Calculated properties

formula & space group & system & method & remark & result & lab value \\
\hline
MgYAu₂Zn₂ & P-3m1 & (11-20) surface, 4.4 Å thick & DFT-r2SCAN & - & average nearest-neighbor distance 2.729 Å; geometric slab thickness excluding atomic radii 2.638 Å; separation of the closest pair of atoms 2.665 Å & - \\
AgInGa₅ & P4/mmm & Mg-on-Ag substitution, 1-in-8 replacement & DFT-PBEsol & doubtful & substitution energy E_sub -0.36 eV & - \\
Rb₂HgGeSe₄ & I-4 & (100) surface, 7.7 Å thick & DFT-HSE06 & - & calculated smallest direct gap 2.326 eV & - \\
BaTiO3 & C2221 & H substituting for O (site 5 of 5), 1 in 18 & DFT-PBEsol & - & substitution energy E_sub 4.18 eV & - \\
CaBiBS₄ & C2/m & freestanding sheet, 1-layer & TASK & - & EA 3.14 eV & - \\
V₇Ru & Im-3m & neutral vanadium-site vacancy (next to 2 Ru and 6 V), Ru-rich case, periodic cell with 32 atoms & DFT-HSE06 & doubtful: it includes the strain energy of another functional's geometry & E_form 2.72 eV & - \\
Nb4WGe3 & I4/mcm & (101) surface, 11.4 Å film & DFT (LDA) & - & E_vac − E_F 4.09 eV & - \\
BaMg2Sb2 & C2/c & As substituting for Sb, 1 in 16 & DFT-PBEsol & - & substitution energy E_sub -0.37 eV & - \\
Li₂MgGeTe₄ & I-4 & neutral interstitial Cu, 32-atom supercell & DFT-HSE06 & - & calculated widest band gap in the vicinity of the Fermi level 1.439 eV; calculated energy separation between the highest filled and lowest empty states 0.000 eV & - \\
ScZr₂Fe & Pnma & (110) surface, 7.7 Å thick & DFT (LDA) & - & density of electronic states g(E) within roughly 0.2 eV on either side of the Fermi level 1.171 states/eV per atom & - \\
Hf2TiNi4Ge4 & Immm & neutral Ge-on-Ni antisite, 33-atom cell & DFT-r2SCAN & - & density of electronic states g(E) within roughly 0.4 eV on either side of the Fermi level 0.463 states/eV per atom & - \\
NiAs-type SnCu & P6₃/mmc & - & DFT-HSE06 & - & density of electronic states g(E) within roughly 0.4 eV on either side of the Fermi level 0.265 states/eV per atom & - \\
HfFeRhIn & F-43m & neutral Hf-on-Fe antisite defect, 32-atom supercell & DFT-PBEsol & - & density of electronic states g(E) within roughly 0.4 eV on either side of the Fermi level 0.555 states/eV per atom; spin polarisation near the Fermi level 16.86 %; cell spin magnetic moment 2.341 μB; maximum atom-resolved spin moment 0.435 μB & - \\
VP & I4₁md & - & HSEsol & - & calculated band gap 0.00 eV & - \\
ZrS3 & P21/m & Al substituting for Zr, 1 in 8 & DFT-PBEsol & - & cell spin magnetic moment 1 μB; maximum atom-resolved spin moment 0.241 μB & - \\
Ba₂Pd₃Ga₄Sn & C222 & Al-on-Ga substitution (site 1 of 3), 1-in-12 replacement & r2SCAN+SOC & - & density of electronic states g(E) within roughly 0.4 eV on either side of the Fermi level 0.513 states/eV per atom & - \\
MgBe₂Se₃ & Cc & (010) surface, 11.5 Å thick & DFT-r2SCAN & - & E_surf 0.52 J/m^2 & - \\
Zr₂N₂O & I4/mmm & (101) surface, 11.3 Å thick & DFT-PBEsol & - & EA 3.00 eV & - \\
ZnSiO₃ & Pnma & - & SevenNet-l3i5 (machine-learned potential) & - & mean atomic volume 8.6 Å³ per atom & ZnSiO3 (C2/c): volume 11.05 Å³/atom (diffraction) \\
AuSnSb2 & I-42d & (110) surface, 9.0 Å film & DFT-r2SCAN & - & E_surf 0.41 J/m^2 & - \\
CrAl₄ & I4/m & (100) surface, 9.7 Å thick & DFT-r2SCAN & doubtful & E_vac − E_F 4.62 eV & - \\
Nb₂S & P4/nmm & (100) surface, 5.0 Å thick & DFT (LDA) & doubtful: it includes the strain energy of another functional's geometry & E_surf 2.12 J/m^2 & - \\
α-Ta₂C & - & La-on-Ta substitution, 1-in-18 replacement & DFT-PBEsol & - & substitution energy E_sub 4.37 eV & - \\
Hf₂Rh₂Au & P4/mbm & (100) surface, 3.7 Å thick & PET-OMat-S (machine-learned potential) & - & E_surf 1.59 J/m^2 & - \\